Formula & Symmetry & Theory & Remark & Theoretical band gap [eV] & lab value \\
\hline
Ag$_3$CrCl$_7$ & No. 8 & HSE & - & 0.00 & - \\
C13H10Ag3As2NO5 & P-1 & HSE & - & 3.53 & - \\
SiS2-type BeBr$_2$ & - & HSE & - & 6.54 & - \\
alpha′H-Ca$_2$SiO$_4$ & No. 62 & HSE & - & 6.19 & - \\
Na$_2$CaF$_4$ & No. 141 & HSE & - & 8.89 & - \\
RbTlCuBr$_6$ & No. 1 & r2SCAN+U+rVV10 & - & 0.98 & - \\
Ag2InGaTe4 & I-4 & HSE & - & 1.13 & AgGa0.5In0.5Te2 (alloy, I-42d): band gap 1.16 eV (film, 295 K, optical absorption edge) \\
C$_{16}$H$_{10}$N$_2$O$_3$ & No. 2 & r2SCAN+rVV10 & - & 3.25 & - \\
CeOF$_2$ & No. 123 & HSE & - & 3.69 & - \\
K$_2$MgNpSe$_4$ & No. 10 & HSE & - & 2.16 & - \\
LiIrPbH$_6$ & No. 216 & HSE & - & 2.80 & - \\
BaMoO$_4$Cl & No. 12 & HSE & - & 4.04 & - \\
YPaN$_2$Te & No. 107 & HSE & - & 1.91 & - \\
BaGaO(BO$_3$) & No. 56 & HSE & - & 5.77 & - \\
Ra$_2$CuSi$_2$O$_7$ & No. 113 & r2SCAN+U & - & 2.27 & - \\
Fr$_2$AgAmBr$_6$ & No. 225 & HSE & - & 2.00 & - \\
CaMgBi$_2$ & No. 139 & r2SCAN+rVV10 & - & 0.00 & - \\
ZnTi(SO$_4$)$_3$ & No. 161 & HSE & - & 4.10 & - \\
InRh$_3$O$_6$ & No. 65 & HSE & - & 0.00 & - \\
Y$_2$ZnO$_4$ & No. 227 & HSE & - & 4.25 & - \\
C13H15FN2O3 & P-1 & HSE & - & 3.46 & - \\
Na$_5$Co$_3$F$_{12}$ & No. 189 & HSE & - & 0.00 & - \\
Tm$_3$AuO$_6$ & No. 2 & r²SCAN & 4f levels left out & 2.31 & - \\
Nb$_4$C$_2$SbP & No. 187 & r²SCAN & - & 0.00 & - \\
pyrite-type ZnSe$_2$ & - & GW (G0W0@r2SCAN) & - & 1.73 & - \\
Mn3Rh2Te8 & C2/m & r2SCAN+rVV10 & - & 0.00 & - \\
ordered Cs$_{0.375}$Rb$_{0.5}$K$_{0.125}$Cl & No. 166 & HSE & - & 6.26 & - \\
CsCuAmS$_3$ & No. 63 & HSE & - & 0.00 & - \\
Cs$_2$CoPt$_2$Se$_4$ & No. 69 & HSE & - & 1.88 & - \\
C22H36N6NiO2S4 & P-1 & HSE & - & 2.22 & - \\
La$_2$GaN$_3$ & No. 15 & HSE & - & 2.62 & - \\
Ti$_3$IrSe$_6$ & No. 148 & r²SCAN & - & 0.00 & - \\